Computed values

DFT-PBEsol predicts that FeCoB [Cm] (+1.6% strain applied along the [010] axis) has a computed band-gap energy of 0.00 eV. hybrid DFT (HSE06) gives Ba3Al2TiO8 [Cm] a computed band-gap energy of 3.89 eV. GW (G0W0@LDA) predicts that ordered In0.5Al0.5P0.5As0.5 [Pmm2] (at 1.5 GPa) has a computed band-gap energy of 1.39 eV. PBE+D3(BJ) predicts that MgZn4S5 [R3m] (+1% biaxial strain in the (0001) plane) has a computed band-gap energy of 2.07 eV. PW91 predicts that CaF2 [Fm-3m] ((001) plane strained biaxially by +1%, remaining dimensions unchanged) has a computed band-gap energy of 7.02 eV. When unstrained CaF2 (Fm-3m) is measured, the band gap is 12.2 eV. PBE+D3(BJ) gives TaPI [P3m1] a computed band-gap energy of 0.00 eV. HSEsol gives LaCuHf2O6 [P4/mmm] a computed band-gap energy of 2.62 eV. DFT-PBE predicts that SiSe2 [P3121] has a computed band-gap energy of 1.64 eV. Experimentally, SiSe2 (phase not stated) has a band gap of 2.4 eV. PBE0+D3(BJ)-ATM gives InGa3Se3S [P3m1] (+4.5% uniaxial strain along [1-100]) a computed band-gap energy of 1.61 eV. DFT-PBE gives NbNO [I41md] a computed band-gap energy of 1.14 eV. As measured, NbNO (P21/c) has a band gap of 2.1 eV (film). DFT-PBEsol gives HfZrO4 [P21] (-1.2% biaxial strain in the (001) plane) a computed band-gap energy of 4.08 eV. vdW-DF-cx predicts that TiZrGe [Cmcm] has a computed band-gap energy of 0.00 eV. DFT (LDA) gives PbAl2TiO6 [P4/mmm] (with the lattice vectors of PbAl2HfO6) a computed band-gap energy of 0.47 eV. LDA+U predicts that ordered Hf0.5Zr0.25Ti0.25O2 [P-42m] (biaxially strained by +0.75% in the (001) plane) has a computed band-gap energy of 3.58 eV. DFT-PBEsol predicts that Ni2Cu3Al3 [C2/m] (biaxially strained by +3% in the (010) plane) has a computed band-gap energy of 0.00 eV. vdW-DF-cx predicts that V2S2SeTe [P3m1] has a computed band-gap energy of 0.00 eV. PBEsol0 predicts that Cs2SrV4O12 [P4/mmm] (+3% strain applied along the [001] axis) has a computed band-gap energy of 4.80 eV. DFT-PBE predicts that rock-salt InN [Fm-3m] (at 6 GPa) has a computed band-gap energy of 0.30 eV. Experiment gives InN (P63mc) at ambient pressure a band gap of 0.7 eV (300 K, direct). GW (G0W0@PBE) gives tetragonal HfO2 (biaxially strained by -1% in the (001) plane) a computed band-gap energy of 6.15 eV. In the lab, unstrained HfO2 (phase not stated) shows a band gap of 5.5 eV. DFT (LDA) predicts that WS2 [P63/mmc] has a computed band-gap energy of 0.81 eV. In the lab, WS2 (P63/mmc) shows a band gap of 1.35 eV (indirect, bulk). HSE06@PBE predicts that AgAlMo2O8 [P2] has a computed band-gap energy of 2.74 eV. DFT-PBEsol gives ZrGeO4 [P-4m2] a computed band-gap energy of 0.83 eV. PW91 predicts that ScTiCu2 [Pmm2] has a computed band-gap energy of 0.00 eV. DFT (r2SCAN) predicts that Ni3Cu3Al2 [Pmm2] (on the lattice of Ni3Cu3Sn2) has a computed band-gap energy of 0.00 eV.